{"compound": "Mn2AuGe", "space_group": "P4/mmm, no. 123", "method": "r²SCAN", "cell volume per atom [Å³ per atom]": 15.9}
{"compound": "TiCl3", "space_group": "C2/m, no. 12", "method": "GGA-PBE", "cell volume per atom [Å³ per atom]": 27.6, "measured": "volume = 23.39 Å³/atom (diffraction)"}
{"compound": "Sc2GaAl", "space_group": "Fm-3m, no. 225", "method": "r²SCAN", "cell volume per atom [Å³ per atom]": 18.9}
{"compound": "U3P3S", "space_group": "P2_1/m, no. 11", "method": "r²SCAN", "cell volume per atom [Å³ per atom]": 21.9}
{"compound": "Ba2PtSn", "space_group": "Cmcm, no. 63", "method": "HSE", "cell volume per atom [Å³ per atom]": 34.1}
{"compound": "RuO(SeO3)", "space_group": "C2/m, no. 12", "method": "r2SCAN+rVV10", "cell volume per atom [Å³ per atom]": 12.0}
{"compound": "FeRuF8", "space_group": "C2/m, no. 12", "method": "r²SCAN", "cell volume per atom [Å³ per atom]": 15.6}
{"compound": "BC8N", "space_group": "R3m, no. 160", "method": "r2SCANh", "cell volume per atom [Å³ per atom]": 5.7}
{"compound": "β-ZrSi", "method": "r²SCAN", "cell volume per atom [Å³ per atom]": 17.6, "measured": "volume = 17.49 Å³/atom (diffraction)"}
{"compound": "K2CuSb", "space_group": "Cmcm, no. 63", "method": "GGA-PBE", "cell volume per atom [Å³ per atom]": 33.4}
{"compound": "YOs4B4", "space_group": "P4_2/nmc, no. 137", "method": "r²SCAN", "cell volume per atom [Å³ per atom]": 11.9}
{"compound": "MnBrF", "space_group": "Pmn2_1, no. 31", "method": "r2SCAN+U+rVV10", "cell volume per atom [Å³ per atom]": 18.3}
{"compound": "ZnNi2O4", "space_group": "Imma", "method": "r2SCAN+U", "cell volume per atom [Å³ per atom]": 10.2}
{"compound": "double perovskite Pb2ScSbO6", "method": "r²SCAN", "cell volume per atom [Å³ per atom]": 13.3}
{"compound": "BaTiO3", "space_group": "Cmcm, no. 63", "method": "r2SCANh", "cell volume per atom [Å³ per atom]": 17.9, "measured": "BaTiO3 (R3m): volume = 12.84 Å³/atom (diffraction)"}
{"compound": "NbO2Br", "space_group": "Pnma, no. 62", "method": "r2SCAN+rVV10", "cell volume per atom [Å³ per atom]": 17.3}
{"compound": "CrMoCl6", "space_group": "Cm", "method": "r²SCAN", "cell volume per atom [Å³ per atom]": 24.2}
{"compound": "SrTh4O9", "space_group": "I-4, no. 82", "method": "r²SCAN", "cell volume per atom [Å³ per atom]": 16.0}
{"compound": "La2PtSi3", "space_group": "Imm2, no. 44", "method": "r²SCAN", "cell volume per atom [Å³ per atom]": 21.9}
{"compound": "SbAsO3", "space_group": "P2_1/c, no. 14", "method": "GGA-PBE", "cell volume per atom [Å³ per atom]": 20.9}
{"compound": "Tl2Zn3Se4", "space_group": "C222, no. 21", "method": "r2SCAN+rVV10", "cell volume per atom [Å³ per atom]": 24.6}
{"compound": "SnNF", "space_group": "P4/nmm, no. 129", "method": "r²SCAN", "cell volume per atom [Å³ per atom]": 13.2}
{"compound": "Cu3MgO4", "space_group": "P-1, no. 2", "method": "r²SCAN", "cell volume per atom [Å³ per atom]": 9.8}
{"compound": "dolomite-type CaSn(BO3)2", "method": "GGA-PBE", "cell volume per atom [Å³ per atom]": 11.4, "measured": "volume = 10.96 Å³/atom (diffraction)"}
{"compound": "CdClF", "space_group": "P4/nmm, no. 129", "method": "PBE0", "cell volume per atom [Å³ per atom]": 18.4}
{"compound": "Mg2SiSe4", "space_group": "I-4", "method": "HSEsol", "cell volume per atom [Å³ per atom]": 24.9}
{"compound": "BeSiO3", "space_group": "Aem2", "method": "HSE", "cell volume per atom [Å³ per atom]": 10.6}
{"compound": "RbAg3Se2", "space_group": "C2/m", "method": "r2SCAN+rVV10", "cell volume per atom [Å³ per atom]": 24.4, "measured": "volume = 24.75 Å³/atom (diffraction)"}
{"compound": "alpha-Al2O3", "space_group": "R-3c", "method": "r²SCAN", "cell volume per atom [Å³ per atom]": 8.5, "measured": "volume = 8.47 Å³/atom (diffraction)"}
{"compound": "delta-Mn2GeO4", "method": "r2SCAN+U+rVV10", "cell volume per atom [Å³ per atom]": 10.2}
{"compound": "Mo6ReMn", "space_group": "I4/mmm, no. 139", "method": "r²SCAN", "cell volume per atom [Å³ per atom]": 15.3}
{"compound": "ThNi", "space_group": "Pnma, no. 62", "method": "r²SCAN", "cell volume per atom [Å³ per atom]": 21.9, "measured": "volume = 21.84 Å³/atom (diffraction)"}